Calculated properties

## MoTa3W2 (space group Cmmm), -1% biaxial strain in the (100) plane
DFT (PBEsol) results
density of states within about 0.4 eV of the Fermi level: 0.721 states/eV per atom
mean in-plane stress, positive in tension: -3.706 GPa

## Co3InSc2 (space group P6_3/mmc)
hybrid DFT (HSE06) results
density of states within about 0.4 eV of the Fermi level: 0.415 states/eV per atom
spin polarisation near the Fermi level: -18.62 %
largest spin moment on one atom: 1.988 μB

## YGa3 (space group Pm-3m)
DFT (r2SCAN) results
density of states within about 0.4 eV of the Fermi level: 0.383 states/eV per atom
highest zone-centre vibration of the computed cell: 219.4 cm⁻¹

## FeMn3Ti4 (space group I4/mmm), I4/mmm order with 50% unlike pairs
DFT (r2SCAN) results
density of states within about 0.4 eV of the Fermi level: 1.082 states/eV per atom
energy relative to the P4/mmm order: 0.106 meV/atom

## AlFe2Ge (space group Fmm2), spins ferromagnetic
BEEF-vdW results
density of states within about 0.4 eV of the Fermi level: 0.898 states/eV per atom
largest spin moment on one atom: 0.097 μB

## Al2Fe2Y (space group I4/mmm), spins ferromagnetic
DFT (r2SCAN) results
density of states within about 0.4 eV of the Fermi level: 0.725 states/eV per atom
spin polarisation near the Fermi level: -21.05 %
largest spin moment on one atom: 2.105 μB

## Ge4NdRh6 (space group P-6m2)
DFT (PBEsol) results
density of states within about 0.4 eV of the Fermi level: 0.421 states/eV per atom

## Fe5PdPt6 (space group Cmmm), no spin
DFT (r2SCAN) results
density of states within about 0.4 eV of the Fermi level: 1.712 states/eV per atom

## CuSc6SeTe (space group P-6)
hybrid DFT (HSE06) results
density of states within about 0.4 eV of the Fermi level: 0.702 states/eV per atom

## YbMnSb2 (space group P4/nmm), spins up-up-down-down
MS-B86bl results
remark: 4f moments left out
density of states within about 0.4 eV of the Fermi level: 0.481 states/eV per atom
largest spin moment on one atom: 3.502 μB
energy relative to the parallel start: -32.48 meV per Mn atom
measured: YbMnSb2 (orthorhombic Pnma): ordered moment = 3.17 μB (single crystal, for Mn, single-crystal neutron diffraction)

## C4NbW2Zr (space group P2/m)
hybrid DFT (HSE06) results
density of states within about 0.4 eV of the Fermi level: 0.282 states/eV per atom

## Cu4S (space group P-42_1c)
AM05 results
density of states within about 0.4 eV of the Fermi level: 0.229 states/eV per atom

## CuNi2Ti5 (space group P4_2/mmc)
DFT (PBEsol) results
density of states within about 0.4 eV of the Fermi level: 1.493 states/eV per atom
highest zone-centre vibration of the computed cell: 280.5 cm⁻¹
energy relative to the I4/mmm order: -3.361 meV/atom

## ordered In4.5Ga0.5Pb (space group P4/mmm), +1.5% biaxial strain in the (010) plane, other dimensions held
BEEF-vdW results
density of states within about 0.4 eV of the Fermi level: 0.509 states/eV per atom
energy relative to the unstrained cell: 3.017 meV/atom
mean in-plane stress, positive in tension: 1.036 GPa

## Bi2InSn2Tl (space group Cm)
DFT (LDA) results
remark: doubtful
density of states within about 0.4 eV of the Fermi level: 0.477 states/eV per atom

## V2Sn3SSe9 (space group P3m1)
rev-vdW-DF2 results
density of states within about 0.4 eV of the Fermi level: 0.448 states/eV per atom
spin polarisation near the Fermi level: 65.03 %
largest spin moment on one atom: 1.341 μB